At the DFT-r2SCAN level, the (10-11) face of Mg2PdCu3 (R-3m, rhombohedral) shows a specific surface energy of 1.41 J m⁻².

Experiment gives GaAs (F-43m) a band gap of 1.42 eV (zincblende, 300 K, spectroscopic ellipsometry). At the DFT-HSE06 level, gallium(III) arsenide (GaAs) shows a calculated smallest direct band-gap energy E_g,dir of 1.45 eV.

At the DFT-r2SCAN level, DySnSbO6 (P312, trigonal) (remark: 4f levels left out) shows a calculated VBM–CBM gap of 3.80 eV.

At the r²SCAN+rVV10 level, CdInGeAs3 (Cm, monoclinic) shows a magnetization M of 0.00 μB/atom.

Measurements on GeS2 (phase not stated) find a band gap of 3.4 eV. According to G₀W₀@r²SCAN, germanium(IV) sulfide (GeS2) (P6_3mc, hexagonal) has a calculated G0W0 band gap of 1.34 eV.

At the HSE06+D3 level, Ga3Al(NO2)4(NO3)16 (I-4, tetragonal) (no spin) shows a heat of formation of -0.42 eV atom⁻¹.

At the DFT-HSE06 level, AgSbTe (C2/m, monoclinic) shows a V/N of 29.9 Å^3/atom.

At the DFT-r2SCAN level, Ga4SnSb2Te (I-42m, tetragonal) shows a calculated density of 5.43 g cm⁻³, a formation energy ΔE_cp relative to the most competing phases of 18 meV atom⁻¹ and an atomization energy per atom of 2.95 eV atom⁻¹.

According to G₀W₀@r²SCAN (with r²SCAN's spin-orbit coupling added), Li2In2SiSe6 (Cc, monoclinic) has a calculated lowest direct energy gap at the G0W0 level including spin–orbit interaction of 2.95 eV and a calculated difference between the direct and fundamental band gaps (G0W0+SOC) of 0.00 eV.

According to r²SCAN+rVV10, copper zinc silicon selenide (Cu2ZnSiSe4) (Pmn2_1, orthorhombic) has a V/N of 20.8 Å^3/atom.

At the DFT-r2SCAN level, the (11-21) face of UNiZn (P-62m, hexagonal) (remark: on the NiZn side of (11−21), S next to U, H to U and Zn) shows a H2S dissociated-state energy with the fragments next to each other (r2SCAN meta-GGA) of -2.31 eV.

According to DFT-HSE06, BaSrLaBiO6 (P-1, triclinic) has a calculated VBM–CBM gap of 3.55 eV.